TiS<sub>2</sub> (space group P6<sub>3</sub>mc, #186) by MVS => orientationally averaged effective hole mass (harmonic average) 0.231 m₀
Sn<sub>7</sub>S<sub>6</sub>Te (space group R-3m, #166) by PET-MAD-S 1.6 (machine-learned potential) (remark: without LO-TO splitting) => highest optical phonon frequency at Γ 208 cm^-1
AuCu<sub>2</sub>Al<sub>3</sub> (space group P4/mmm, #123) by SevenNet-0 (machine-learned potential) => mean atomic volume 14.5 Å³ per atom
YPtSiGe (space group C2/m, #12) by GGA-PBEsol => enthalpy of formation -0.95 eV/atom
W<sub>2</sub>RuAg (space group Pmm2, #25), at 4 gigapascals by rev-vdW-DF2 => density of states within about 0.2 eV of the Fermi energy 0.739 states/eV per atom, average electron speed at the Fermi level 3.948 10⁵ m/s
In<sub>6</sub>P<sub>4</sub>AsSb (space group P3m1, #156), under biaxial strain of -1% in the (0001) plane by GFN1-xTB (tight binding) => E(ε) − E(0) 1.789 meV atom⁻¹, direction-averaged in-plane stress σ<sub>ip</sub> (positive for tension) -0.994 GPa
Ba<sub>2</sub>AgAuIn (space group Imm2, #44), ε_[010] = -1.2%, uniaxial by vdW-DF2 (remark: doubtful: it relaxed to a cell whose proportions differ from the given one's by over 8%) => mean atomic volume 35.7 Å³ per atom
HfZr<sub>5</sub>Se<sub>6</sub> (space group P-62m, #189) by GGA-PBEsol => density of states within about 0.4 eV of the Fermi energy 0.447 states/eV per atom, Hill shear modulus 39.83 GPa, VRH Young's modulus 106.5 GPa, elastic tensor component C<sub>11</sub> 140.7 GPa, elastic tensor component C<sub>12</sub> 100.7 GPa, elastic tensor component C<sub>13</sub> 75.42 GPa
Zn<sub>4</sub>NiCuGa<sub>2</sub> (space group P4/mmm, #123) by HSEsol => computed band gap 0.00 eV
CSe<sub>2</sub> (space group Pa-3, #205), at 4 gigapascals by HSE => computed band gap 2.52 eV
monoclinic Ag<sub>2</sub>CO<sub>3</sub>, ε_[100] = +0.75%, uniaxial by LAK (remark: doubtful) => orientationally averaged effective hole mass (harmonic average) 1.279 m₀
KV<sub>2</sub>S<sub>2</sub>O (space group P4/mmm, #123), under biaxial strain of +1.6% in the (001) plane by r²SCAN => net spin moment 0.00 μB/atom
TiTaIrNi5 (space group Pmm2), -1.5% biaxial strain in the (010) plane by HSE12 => computed band gap 0.00 eV
BaVSe<sub>3</sub> (space group Pm-3m, #221) by r²SCAN => enthalpy of formation -1.31 eV/atom
FeTe (space group P63/mmc) by GGA-PBEsol => mean atomic volume 17.3 Å³ per atom; vs lab value: volume = 17.67 Å³/atom (diffraction)
cubic CaSiO<sub>3</sub> perovskite (space group Pm-3m, #221) by GAM => Hill shear modulus 136.3 GPa, VRH Young's modulus 335.6 GPa, elastic tensor component C<sub>11</sub> 306.4 GPa, elastic tensor component C<sub>12</sub> 158.1 GPa, elastic tensor component C<sub>44</sub> 204.8 GPa
C<sub>22</sub>H<sub>24</sub>S<sub>2</sub> (space group P-1, #2) by r2SCAN+D4 => mean atomic volume 9.2 Å³ per atom; vs lab value: volume = 9.79 Å³/atom (300 K, diffraction)
C<sub>4</sub>HAs<sub>5</sub> (space group P2<sub>1</sub>/c, #14) by HSE06+D3(BJ) => computed band gap 1.06 eV
Hf3WCo2Ge3 (space group Amm2) by HISS => density of states within about 0.2 eV of the Fermi energy 0.270 states/eV per atom
CuAu-ordered In<sub>0.5</sub>Ga<sub>0.5</sub>P (space group P-4m2, #115) by r²SCAN => bulk modulus K 77 GPa
Hf<sub>2</sub>RuGe (space group P2<sub>1</sub>/m, #11) by GGA-PBEsol => enthalpy of formation -0.62 eV/atom
Mn<sub>3</sub>Fe<sub>2</sub>Ni (space group P3m1, #156) by r²SCAN => bulk modulus K 102 GPa
USn (space group Pm-3m, #221) by MACE-MPA-0 (machine-learned potential) => mean atomic volume 26.0 Å³ per atom
Nb<sub>4</sub>MnRu (space group Pmma, #51) by LDA (remark: doubtful: it includes the strain energy of another functional's geometry) => enthalpy of formation -0.08 eV/atom